Hf₂Ir₅InB₂ (P4/mbm)
functional: r2SCAN
average volume per atom: 14.2 Å³ per atom

Sr₂Mn₂BiSbH₂ (P4mm)
functional: HSE06
average volume per atom: 22.6 Å³ per atom

bixbyite-type Al₂O₃
functional: r2SCAN
average volume per atom: 8.8 Å³ per atom
expt.: Al2O3 (R-3c): volume 8.47 Å³/atom (diffraction)

AgI (P6₃mc)
functional: optB86b-vdW
average volume per atom: 31.7 Å³ per atom
expt.: AgI (P6mm): volume 34.45 Å³/atom (diffraction)

wurtzite MgTe
functional: HSE06+D3
average volume per atom: 32.0 Å³ per atom
expt.: volume 32.42 Å³/atom (diffraction)

Zn₄MoO₅ (P4₂/mmc)
functional: r2SCAN+U
average volume per atom: 12.3 Å³ per atom

RhIrAl₆ (P-6m2)
functional: r2SCAN
average volume per atom: 15.2 Å³ per atom

MgPt₃O₆ (Cmmm)
functional: r2SCAN
average volume per atom: 11.2 Å³ per atom

SrAl₄ (I4/mmm)
functional: r2SCAN
average volume per atom: 22.2 Å³ per atom

LiCaPdAgSb₂ (R3m)
functional: r2SCAN+rVV10
average volume per atom: 22.8 Å³ per atom

K₃TaNb₂O₆(BO₃)₂ (Cm)
functional: r2SCAN
average volume per atom: 13.2 Å³ per atom

Ho₃AsSeS (P6₃mc)
functional: r2SCAN+rVV10
average volume per atom: 22.4 Å³ per atom

ScZrFe4 (F-43m)
functional: r2SCAN
average volume per atom: 14.7 Å³ per atom

Nb₆PtGe (Pm-3)
functional: r2SCAN
average volume per atom: 17.2 Å³ per atom

ordered In₀.₈₇₅Ga₀.₁₂₅Se (R3m)
functional: r2SCAN
average volume per atom: 30.1 Å³ per atom

Sr₅Sm₂Rh (R-3m)
functional: r2SCAN
average volume per atom: 45.9 Å³ per atom

Zn₄Sb₂Te₃ (P-4m2)
functional: r2SCAN+rVV10
average volume per atom: 29.8 Å³ per atom

CaAgI₃ (C2/m)
functional: r2SCAN
average volume per atom: 40.7 Å³ per atom

Ni₅Cu₂Be₅Zn₂ (P4mm)
functional: r2SCAN
average volume per atom: 9.7 Å³ per atom

LiOH (P4/nmm)
functional: r2SCAN+rVV10
average volume per atom: 8.5 Å³ per atom
expt.: volume 9.08 Å³/atom (diffraction)

GeSb₂Te₄ (R3m)
functional: r2SCAN+rVV10
average volume per atom: 31.1 Å³ per atom

ordered CdSb₀.₅As₀.₅ (P2₁2₁2₁)
functional: r2SCAN+rVV10
average volume per atom: 26.1 Å³ per atom

SbB₃N₃ (P-3)
functional: r2SCAN+rVV10
average volume per atom: 13.8 Å³ per atom

Ca3LaInO4 (I4mm)
functional: r2SCAN
average volume per atom: 16.2 Å³ per atom